At the rev-vdW-DF2 level, WVSSe2Te (P3m1, no. 156) shows a V/N of 21 A^3/atom.
According to DFT (PBEsol), LaAlSe2 (Cm, no. 8) (at 1.5 gigapascals) has a V/N of 23 A^3/atom.
According to MACE-MPA-0 (machine-learned potential), ditantalum silicide (I4/mcm, no. 140) has a V/N of 16 A^3/atom.
At the PET-OMat-S (machine-learned potential) level, RuBi2 (C2/m) shows a V/N of 26 A^3/atom.
According to r2SCAN meta-GGA, AgZn5 (Cmmm, no. 65) (-2.25% [010] uniaxial strain) has a V/N of 15 A^3/atom.
Measurements on In2O3 (R-3c) find a volume of 12.61 Å³/atom (diffraction). According to PET-MAD-S 1.6+D3(BJ) (machine-learned potential), rhombohedral diindium trioxide has a V/N of 13 A^3/atom.
In the lab, unstrained BaCu2O2 (I41/amd) shows a volume of 16.48 Å³/atom (diffraction). According to optB88-vdW, BaCu2O2 (I4_1/amd, no. 141) (+2% [001] uniaxial strain) has a V/N of 17 A^3/atom.
At the HSE12s level, ordered SrZnGe0.5Sn0.5 (P-6m2, no. 187) shows a V/N of 27 A^3/atom.
At the r2SCAN meta-GGA level, WMo5N3 (P3m1, no. 156) shows a V/N of 12 A^3/atom.
At the DFT (PBEsol) level, BaAuAlH6 (F-43m, no. 216) shows a V/N of 13 A^3/atom.
According to PET-OMat-S (machine-learned potential), TaIr2Al5 (I4/mmm, no. 139) has a V/N of 15 A^3/atom.
According to r²SCAN+D3(BJ)-ATM, YCu2Sn2 (P4/nmm, no. 129) (under biaxial strain of +2% in the (001) plane) has a V/N of 20 A^3/atom.